compound & space group & functional & remark & result & expt. \\
\hline
CaSiP2 & P4_12_12 & HSEsol & - & theoretical minimum vertical gap between the valence and conduction bands 1.63 eV; mass per unit volume 2.61 g/cm^3; decomposition energy ΔEd (compound minus competing phases) 24 meV/atom & - \\
Cu2ZnSiTe2S2 & C2 & DFT-HSE06 & - & theoretical minimum vertical gap between the valence and conduction bands 1.80 eV; mass per unit volume 5.04 g/cm^3; decomposition energy ΔEd (compound minus competing phases) 44 meV/atom & - \\
NiGeF6 & R-3 & DFT-HSE06 & - & theoretical minimum vertical gap between the valence and conduction bands 6.38 eV; theoretical band gap with SOC 6.36 eV & - \\
PbTb2I2 & P-3m1 & DFT-HSE06 & 4f levels left out & theoretical minimum vertical gap between the valence and conduction bands 0.80 eV & - \\
La2MgMnO6 & R-3 & DFT-HSE06 & - & theoretical minimum vertical gap between the valence and conduction bands 4.38 eV & - \\
Na2HgSiTe4 & I-42m & DFT-HSE06 & - & theoretical minimum vertical gap between the valence and conduction bands 0.87 eV; theoretical band gap with SOC 0.73 eV & - \\
beta-Bi2Ti4O11 & - & r²SCANh & - & theoretical minimum vertical gap between the valence and conduction bands 3.78 eV; theoretical band gap with SOC 3.31 eV; mass per unit volume 6.35 g/cm^3; decomposition energy ΔEd (compound minus competing phases) -3 meV/atom & Bi2Ti4O11 (C2/c): density = 6.1 g/cm³ (single crystal, pycnometric); Bi2Ti4O11 (monoclinic, C2/c): optical gap = 3.24 eV (powder, UV-Vis diffuse reflectance) \\
half-Heusler HfNiSn & - & DFT-HSE06 & - & theoretical minimum vertical gap between the valence and conduction bands 1.49 eV; theoretical band gap with SOC 0.40 eV & band gap = 0.49 eV (roughly, above 200 K, from the activation of conduction, on a single crystal) \\
KZn4As2P & R-3m & DFT-HSE06 & - & theoretical minimum vertical gap between the valence and conduction bands 0.54 eV & - \\
Ca3ZnAl4O10 & Pca21 & DFT-HSE06 & - & theoretical minimum vertical gap between the valence and conduction bands 5.38 eV & - \\
Nd(OH)2Cl & P2_1/m & DFT-HSE06 & 4f levels left out & theoretical minimum vertical gap between the valence and conduction bands 6.45 eV; theoretical band gap with SOC 6.41 eV & - \\
SrMg2O3 & Immm & DFT-HSE06 & - & theoretical minimum vertical gap between the valence and conduction bands 4.99 eV; theoretical band gap with SOC 4.99 eV; mass per unit volume 4.19 g/cm^3; decomposition energy ΔEd (compound minus competing phases) 70 meV/atom & - \\